Computed values

tetragonal Y2AuPd3 (P4mm), +1.5% uniaxial deformation along [100]
functional: HISS
computed energy gap: 0.00 eV

orthorhombic Li4CoN2 (Immm)
functional: hybrid DFT (HSE06)
computed energy gap: 1.86 eV

rhombohedral Y5Sc3Sb8 (R-3m)
functional: hybrid DFT (HSE06)
computed energy gap: 0.00 eV

monoclinic K2PdCd2Cl8 (C2/m)
functional: DFT-LDA
computed energy gap: 1.69 eV

CdTe (P42/mnm)
functional: DD-RSH-CAM
computed energy gap: 1.69 eV
experimental value: CdTe (F-43m): band gap 1.5 eV (bulk)

tetragonal SrPdSn3 (I4mm)
functional: HSE12
computed energy gap: 0.00 eV

Pb3CdS4 (Pmm2)
functional: mBJ
computed energy gap: 1.12 eV

tetragonal TiAu4 (I4/m), +1.5% uniaxial deformation along [100]
functional: HISS
computed energy gap: 0.00 eV

orthorhombic ordered Ba0.75Ca0.25Te0.5Se0.5 (Ima2)
functional: HSE12s
computed energy gap: 2.35 eV

monoclinic ScBr2I (C2/m), (001) plane strained biaxially by -1.2%
functional: TASK
computed energy gap: 3.44 eV

triclinic C12H36Cl12O6S6Tc3 (P-1), at 3 GPa
functional: hybrid DFT (HSE06)
computed energy gap: 2.92 eV

tetragonal MgAu2F12 (P-4m2), at 0.5 GPa
functional: B3LYP
computed energy gap: 3.53 eV

Sr2ZrPt3Sb4 (P-4m2)
functional: hybrid DFT (HSE06)
computed energy gap: 0.00 eV

triclinic TlSb2Se (P-1)
functional: hybrid DFT (HSE06)
computed energy gap: 0.00 eV

Pd2BiTe (P-6m2), -1.2% uniaxial strain along [1-100]
functional: HISS
computed energy gap: 0.00 eV

GdCu2 (Imma)
functional: HSEsol
computed energy gap: 0.00 eV

orthorhombic Ru3CoPt2Ni2 (Pmmm)
functional: DFT (PBEsol)
computed energy gap: 0.00 eV

orthorhombic KLiSeO4 (Imm2), ordered F-43m structure
functional: hybrid DFT (HSE06)
computed energy gap: 5.83 eV

hexagonal ZrPtSi (P-62m)
functional: MGGAC
computed energy gap: 0.00 eV

tetragonal TlAlPo2 (I4/mcm), (001) plane strained biaxially by +1.5%
functional: rSCAN
computed energy gap: 0.54 eV

AuCu6In (P-6m2)
functional: DFT (PBEsol)
computed energy gap: 0.00 eV

rhombohedral TiWCSi (R3m), (0001) plane strained biaxially by +1.2%
functional: DFT (PBEsol)
computed energy gap: 0.00 eV

orthorhombic MnBSbO (Pmc2_1), in the unit cell of MnBAsO
functional: hybrid DFT (HSE06)
computed energy gap: 0.00 eV

orthorhombic VMoB (Cmcm)
functional: DFT (PBEsol)
computed energy gap: 0.00 eV

tetragonal Cd2PbSiBi4 (I-42m)
functional: hybrid DFT (HSE06)
computed energy gap: 0.00 eV

orthorhombic La3Pd4Si4 (Immm)
functional: hybrid DFT (HSE06)
computed energy gap: 0.00 eV
experimental value: band gap 0 eV (a metal, no gap)

orthorhombic ordered Rb2K4Sb0.5As0.5Bi (Imm2)
functional: PBE0
computed energy gap: 0.97 eV

Zr2TiCo3Cu6 (Fmmm), +1.6% biaxial strain in the (001) plane
functional: hybrid DFT (HSE06)
computed energy gap: 0.00 eV

cubic ordered Mg0.5Zn0.5Co2S4 (F-43m)
functional: GW (G0W0 from r²SCAN)
computed energy gap: 1.41 eV

layered hexagonal MgMoN2, (0001) plane strained biaxially by -1.5%
functional: DFT (PBEsol)
computed energy gap: 0.93 eV

C4Cl6Ge2O4Ru (P21/c), at 2 GPa
functional: HSE06+D3
computed energy gap: 4.35 eV

cubic KVN2 (Fd-3m)
functional: DFT (PBEsol)
computed energy gap: 0.54 eV